First-principles data

compound  space group  measured  method  result
CuCd2AlTe4  I-42m  -  HSE06  computed minimum direct band gap 1.84 eV; computed energy gap including spin-orbit interaction 1.58 eV
NaLaTa<sub>2</sub>O<sub>7</sub>  I-4m2  -  HSE06  computed minimum direct band gap 4.14 eV
Cu2GeS3  Imm2  Cu2GeS3 (Cc): band gap = 1.59 eV (exciton photoluminescence)  HSE06  computed minimum direct band gap 0.65 eV; computed energy gap including spin-orbit interaction 0.65 eV
Bi2ZnB2O7  Pba2, No. 32  Bi2ZnB2O7 (phase not stated): band gap = 3.03 eV  HSE06  computed minimum direct band gap 3.96 eV; computed energy gap including spin-orbit interaction 3.43 eV
TiS<sub>3</sub>  P2<sub>1</sub>/m  band gap = 1.3 eV  HSE06  computed minimum direct band gap 1.12 eV
BaSrO<sub>2</sub>  R-3m  -  HSE06  computed minimum direct band gap 3.99 eV
CuPt-type InGaAs<sub>2</sub>  -  Ga0.5In0.5As (alloy, F-43m): band gap = 0.72 eV (polycrystal, 300 K, direct, n = 5e16 to 2.5e18 cm-3, photoconductivity), band gap = 0.81 eV  HSEsol  computed minimum direct band gap 0.49 eV; computed energy gap including spin-orbit interaction 0.36 eV; theoretical density 5.56 g/cm^3; ΔE vs. competing phases 32 meV per atom
CuNiSbS3  P212121  -  HSE06  computed minimum direct band gap 1.42 eV; computed energy gap including spin-orbit interaction 1.40 eV
KAlTe2  I4/mcm  -  r2SCAN+rVV10  computed minimum direct band gap 2.18 eV
orthorhombic LaTaO<sub>4</sub>  -  -  HSE06  computed minimum direct band gap 5.01 eV
CaBi<sub>4</sub>O<sub>9</sub>  Cmc2<sub>1</sub>  -  HSE06  computed minimum direct band gap 1.25 eV; computed energy gap including spin-orbit interaction 1.09 eV; theoretical density 8.32 g/cm^3
Ag2MgSnTe4  I-42m  -  HSE06  computed minimum direct band gap 0.84 eV